DFT results

At the GGA-PBEsol level, Y2Ge5 (No. 59) shows a V/N of 20.3 Å^3/atom. According to r²SCAN, Pb3Zr2SnO9 (No. 8) has a V/N of 14.4 Å^3/atom. According to MACE-MPA-0 (machine-learned potential), Fe2Co3Pd3 (No. 2) has a V/N of 13.2 Å^3/atom. According to GGA-PBEsol, MoW8Ir3Pt3Al9 (No. 1) has a V/N of 15.0 Å^3/atom. According to PET-OMat-S (machine-learned potential), Sc8BiSbTe6 (Fmm2) has a V/N of 26.3 Å^3/atom. At the optB88-vdW level, B2 PdIn shows a V/N of 18.3 Å^3/atom. At the r²SCAN level, BaHSeI (No. 36) shows a V/N of 35.9 Å^3/atom. Experiment gives MgWO4 (P2/c) a volume of 11.00 Å³/atom (diffraction). At the GGA-PBEsol level, huanzalaite (magnesium tungstate) shows a V/N of 11.0 Å^3/atom. According to r2SCAN+D3(BJ), ZrPd2O6 (No. 162) has a V/N of 11.2 Å^3/atom. At the MACE-MPA-0 (machine-learned potential) level, FeCo2B (No. 62) shows a V/N of 9.6 Å^3/atom. At the rVV10 level, CaOCl (No. 12) shows a V/N of 19.5 Å^3/atom. At the r²SCAN level, SrAg2Bi2 (P4/nmm) shows a V/N of 28.4 Å^3/atom. According to r²SCAN, NiAuSnSb (P3m1) has a V/N of 19.9 Å^3/atom. According to GGA-PBEsol, Ti3Cu3S8 (R-3m) has a V/N of 17.1 Å^3/atom. According to GGA-PBEsol, Mg4Pd2Ag3 (No. 164) has a V/N of 16.6 Å^3/atom. According to MEAM (force field), Pd2Ni (No. 139) has a V/N of 13.6 Å^3/atom.